Calculated properties

crystal; symmetry; system; lab value; functional; remark; result
TiTl2F6; P-3m1; -; -; r2SCAN; -; bulk elastic modulus 35 GPa
franklinite (ZFO); -; double counting: following, kelvin: 600; -; PBEsol+DMFT at 600 K; -; relative spectral weight of the magnetic ions at the poorer edge of that gap 43 %
Sr2ReTcO6; I4/m; -; -; r2SCAN; -; average volume per atom 12.4 Å³ per atom
CdMn2O3; Cmc21; -; -; r2SCAN+U; -; ΔE_f -1.72 eV/atom
NaAuI2; P-42m; -; -; r2SCAN+rVV10; -; ΔE_f -0.68 eV/atom
V2ThGe2; I4/mmm; -; -; r2SCAN; -; theoretical bandgap 0.00 eV
cubic perovskite FeBaO3; -; -; -; r2SCAN+U+rVV10; -; ΔE_f -2.20 eV/atom
Mn2SbO6; P42/mnm; -; -; r2SCAN+U; -; "mass per unit volume 5.76 g/cc; total DOS at the Fermi energy 0.086 per eV per atom"
AlNiSi; P4/nmm; spin polarisation off; -; r2SCAN; -; average volume per atom 13.8 Å³ per atom
BaPdSb; Pnma; no spin; -; r2SCAN; -; "shear modulus G 24 GPa; Young's modulus of elasticity 61 GPa"
Lu2MnSe4; Fd-3m; -; -; r2SCAN+rVV10; -; "highest magnetic moment on any atom 4.33 μ_B; μ_0M_s 0.00 T; energy gain of the FM state over the most stable alternative spin configuration -6 meV per magnetic atom"
Ni3LiSi2O8; R-3m; -; -; r2SCAN+U; -; "highest magnetic moment on any atom 1.58 μ_B; μ_0M_s 0.46 T; spin polarization ratio at the Fermi energy (absolute value) 100 %; energy gain of the FM state over the most stable alternative spin configuration 9 meV per magnetic atom"
MoEu2O6; I-42m; -; -; the Hubbard-I limit (on PBEsol, with multiplets scaled to measurement); -; "charge transfer energy Δ_CT from the occupied bands to the 4f shell 3.4 eV; Hubbard-I lanthanide valency 3"
SnRhY; P-62m; -; -; the RPA on formation and cohesion (on PBEsol's orbitals); from white Sn; compound formation energy from RPA total energies -0.98 eV/atom
In2MgLiP3; I-4m2; -; -; HSE06; -; theoretical direct gap E_g^dir 1.68 eV
CoNiF6; C2/m; -; -; r2SCAN+U; -; average volume per atom 11.9 Å³ per atom
Li4SmMg4Cd; P4/m; -; -; r2SCAN; 4f moments left out; magnetization M 0.00 Bohr magnetons per atom
hexagonal molybdenum phosphide; -; -; volume = 14.35 Å³/atom (diffraction); r2SCAN; -; average volume per atom 14.4 Å³ per atom
SrGeB2O6; R-3; -; -; PBE0; -; average volume per atom 10.8 Å³ per atom
FeCoF6; C2/m; -; -; r2SCAN+U fit to orders, Monte Carlo; -; Néel temperature T_N from a fit to the energies of magnetic orderings 448 K
SrAcMnFeO6; F-43m; -; -; r2SCAN; -; ΔE_f -2.73 eV/atom
BaCl2·2H2O; C2/c; -; -; HSE06; -; theoretical direct gap E_g^dir 6.66 eV
NaBaSb; Pnma; -; -; r2SCAN; -; ΔE_f -1.07 eV/atom
CrNd2N3; Immm; -; -; PBE; -; bulk elastic modulus 154 GPa
ZrNa2Si4O11; C2/c; -; volume = 12.78 Å³/atom (diffraction); r2SCAN; -; average volume per atom 13.1 Å³ per atom
alpha-lead(II) fluoride; Pnma; -; "PbF2 (Fm-3m): linear thermal expansion coefficient = 28.5 10⁻⁶/K (300 K); PbF2 (fluorite, Fm-3m): Grüneisen parameter = 2.08 (thermal expansion data)"; r2SCAN, quasi-harmonic to first order; -; "α_V/3 at room temperature (r2SCAN) 19.1 ppm/K; thermodynamic Gruneisen parameter γ_th at room temperature from the r2SCAN meta-GGA 1.17; constant-volume thermal pressure coefficient at room temperature from the r2SCAN functional 2.84 MPa/K"
Cs2PbSnF6; Fm-3m; -; -; r2SCAN; -; "shear modulus G 18 GPa; Young's modulus of elasticity 47 GPa"
Mn2VF6; P-31m; transition: Curie; -; r2SCAN fit to orders; -; "mean-field Curie temperature from energy mapping 65 K; θ_CW (fit to energies of magnetic configurations) -70 K; spin-wave bandwidth from exchange constants fitted to magnetic orderings 18 meV; spin-wave stiffness D from energy mapping 34 meV Å²"
RbCsCl2; P4/mmm; -; -; r2SCAN; -; electronic dielectric permittivity ε_el (r2SCAN meta-GGA) 2.69
BaMnF3; Pm-3m; -; -; r2SCAN+U; -; "highest magnetic moment on any atom 4.33 μ_B; μ_0M_s 0.00 T; spin polarization ratio at the Fermi energy (absolute value) 0.0 %; energy gain of the FM state over the most stable alternative spin configuration -64 meV per magnetic atom"
Fe2Ba3O8; C2; -; -; r2SCAN; -; "mass per unit volume 5.37 g/cc; ΔE vs. competing phases 16 meV per atom; cohesive energy (E_coh) 5.14 eV/atom"
GdLiCs2I6; R-3m; -; -; PBE; -; "mass per unit volume 4.35 g/cc; ΔE vs. competing phases 5 meV per atom; cohesive energy (E_coh) 2.93 eV/atom"